DFT results

LDA predicts that the TlHClBr(010) surface [Cm] (thickness t = 15.0 Å) has an electron affinity χ of 3.0 eV.
r2SCAN predicts that the (100) surface plane of Hf<sub>2</sub>NiSi<sub>2</sub> (hafnium nickel silicide) [P4/mbm] (thickness t = 6.1 Å) has a mean nearest-neighbour distance of 2.482 Å, a vertical distance between the film's topmost and bottommost nuclei of 5.212 Å and a minimum nearest-neighbour distance of 2.279 Å.
HSE06 gives the (110) surface plane of InSn<sub>2</sub>Sb (indium tin antimonide) [I-42d] (thickness t = 4.6 Å) a calculated band gap of 0.3 eV.
HSE06 gives a neutral Te-on-Sb antisite defect in SnY<sub>8</sub>Sb<sub>3</sub>Te<sub>4</sub> [R-3m] (32-atom supercell, elemental reference states) (remark: doubtful: it includes the strain energy of another functional's geometry) a ΔE<sub>f</sub> of -0.1 eV.
PBEsol gives the (010) surface plane of La-Ni-Au compound La<sub>2</sub>NiAu<sub>2</sub> [C2/m] (thickness t = 4.0 Å) a work function of 2.6 eV.
r2SCAN+SOC predicts that the (11-20) surface plane of VPdS<sub>2</sub> (vanadium palladium sulfide) [P-6m2] (thickness t = 9.2 Å) has a density of states within about 0.2 eV of the Fermi energy of 0.569 states/eV per atom.
r2SCAN gives the Zr-Mo-Rh compound Zr<sub>2</sub>MoRh [Fm-3m] (remark: doubtful) a density of states within about 0.4 eV of the Fermi energy of 0.815 states/eV per atom.
r2SCAN gives a neutral La interstitial in La8Ge5Sb [I-4] (28-atom cell, from the pure elements) a ΔE<sub>f</sub> of 1.9 eV.
PBEsol predicts that the Nb-Mo compound NbMo<sub>5</sub> [C2/m] has a density of states within about 0.4 eV of the Fermi energy of 0.588 states/eV per atom.
PBEsol predicts that the HgK<sub>2</sub>SeTe(010) surface [P2<sub>1</sub>/m] (thickness t = 9.1 Å) has an E<sub>vac</sub> − E<sub>VBM</sub> of 4.7 eV.
r2SCAN+rVV10 gives a neutral N vacancy in ZnHfN<sub>2</sub> (zinc hafnium nitride) [I-42d] (calculated in a cell of 32 atoms) a total spin magnetic moment of the cell of 1 Bohr magnetons and a largest atomic spin magnetic moment of 0.052 Bohr magnetons.
MACE-MPA-0 (machine-learned potential) predicts that ordered In<sub>0.6</sub>Ga<sub>0.4</sub>P<sub>0.4</sub>As<sub>0.6</sub> [Cm] has a modulus of rigidity (Hill average) of 27.78 GPa, a Hill-averaged Young's modulus of 72.34 GPa, a VRH Poisson's ratio of 0.302, an empirically estimated Vickers hardness of 4.195 GPa, a v<sub>L</sub> (polycrystal) of 4.455 km/s and a polycrystalline transverse sound velocity of 2.373 km/s.
vdW-DF predicts that the (110) surface plane of VNbO<sub>4</sub> (vanadium niobium oxide) [C2/m] (thickness t = 11.0 Å) (remark: doubtful: it includes the strain energy of another functional's geometry) has a specific surface energy of 0.8 J/m^2.
HSE06 predicts that P substituting for Ge (site 6 of 7) in Sn8Ge7Si [P1] (1 in 14) has a substitution energy E<sub>sub</sub> of 0.6 eV.
r2SCAN predicts that Sc<sub>3</sub>Hf<sub>2</sub>NbN<sub>6</sub> (scandium hafnium niobium nitride) [C2/m] has a formation energy per atom of -2.0 eV atom⁻¹.
HISS gives the V-Al-Sn compound V<sub>6</sub>AlSn [Pm-3] a density of states within about 0.4 eV of the Fermi energy of 0.900 states/eV per atom.
PET-OMAD-S (machine-learned potential) gives LiCuHPS4 [P1] a θ<sub>D</sub> from elastic constants of 308.5 K.
r2SCAN+rVV10 predicts that the Ir-Zn-Ga compound Ir<sub>2</sub>ZnGa [Fm-3m] (remark: doubtful) has a density of states within about 0.4 eV of the Fermi energy of 0.280 states/eV per atom.
PBEsol predicts that Ag<sub>2</sub>SiTe<sub>3</sub> [P2<sub>1</sub>/c] has a softest optical mode frequency at q = 0 (negative if unstable) of 28.40 cm⁻¹.
r2SCAN+D3(BJ)-ATM gives Si-site Se in stishovite (SiO<sub>2</sub>) (1/8 substitution) a substitution energy E<sub>sub</sub> of 9.7 eV.
LDA predicts that a neutral As-on-Al antisite defect (site 2 of 2) in ordered Ga<sub>0.75</sub>Al<sub>0.25</sub>P<sub>0.375</sub>As<sub>0.625</sub> [Pm] (32-atom supercell, elemental reference states) (remark: doubtful: it includes the strain energy of another functional's geometry) has a ΔE<sub>f</sub> of 2.4 eV.
r2SCAN gives neutral interstitial H in Mg<sub>3</sub>MnN<sub>3</sub> (magnesium manganese nitride) [P-3] (42-atom supercell, elemental reference states) a ΔE<sub>f</sub> of 0.2 eV.
r2SCAN gives Cd<sub>3</sub>ZnHg<sub>2</sub>O<sub>6</sub> (cadmium zinc mercury oxide) [C2/m] a formation energy per atom of -1.0 eV atom⁻¹.
r2SCAN predicts that Ag-site Pt (site 2 of 4) in Ag-Cu compound Ag<sub>7</sub>Cu<sub>2</sub> [P-3m1] (1/28 substitution) has a substitution energy E<sub>sub</sub> of -0.5 eV.
optB88-vdW gives a neutral Hf-on-Zr antisite defect in ZrHf<sub>2</sub>S<sub>4</sub>Te<sub>2</sub> [P3m1] (36-atom supercell, elemental reference states) (remark: doubtful: it includes the strain energy of another functional's geometry) a ΔE<sub>f</sub> of 0.0 eV.
EAM (force field) predicts that the Zr-Co-Ni compound ZrCo<sub>2</sub>Ni<sub>4</sub> [I4/mmm] has a softest optical mode frequency at q = 0 (negative if unstable) of 98.91 cm⁻¹.
HSE12 predicts that Li-site Hg in CrLi<sub>2</sub>O<sub>2</sub>F [P-3m1] (1/8 substitution) (remark: not the ground state; doubtful) has a calculated largest eigenvalue gap in the neighborhood of the Fermi level of 2.001 eV.
PBEsol predicts that the W-Pt-Cu compound WPt<sub>3</sub>Cu<sub>2</sub> [P4/mmm] has a V/N of 14 Å3/atom.
HLE17 gives the (10-10) surface plane of Hf-Ti-Al compound Hf<sub>2</sub>TiAl<sub>3</sub> [P6<sub>3</sub>/mmc] (thickness t = 13.9 Å) a work function of 4.5 eV.
r2SCAN predicts that the (0001) surface of Ga2PAs [R-3m] (13.0 Å film) has a calculated band gap of 0.0 eV. Measurements on bulk Ga2PAs (alloy, F-43m) find a band gap of 2.0 eV (300 K).
r2SCAN gives Na substituting for Sr in LiSrBi [Pnma] (1 in 8) a lattice parameter along the a axis of 8.106 Å, a lattice parameter b of 4.927 Å, a unit-cell edge length c of 8.621 Å, an average of the 16 shortest interatomic distances from the doping site of 3.688 Å and an atomic volume change ΔΩ/Ω<sub>0</sub> of -1.204 %.
PBEsol gives In-site Ag (site 2 of 3) in ordered CuIn<sub>1.5</sub>Ga<sub>0.5</sub> [P-4m2] (1/12 substitution) a density of states within about 0.4 eV of the Fermi energy of 0.334 states/eV per atom.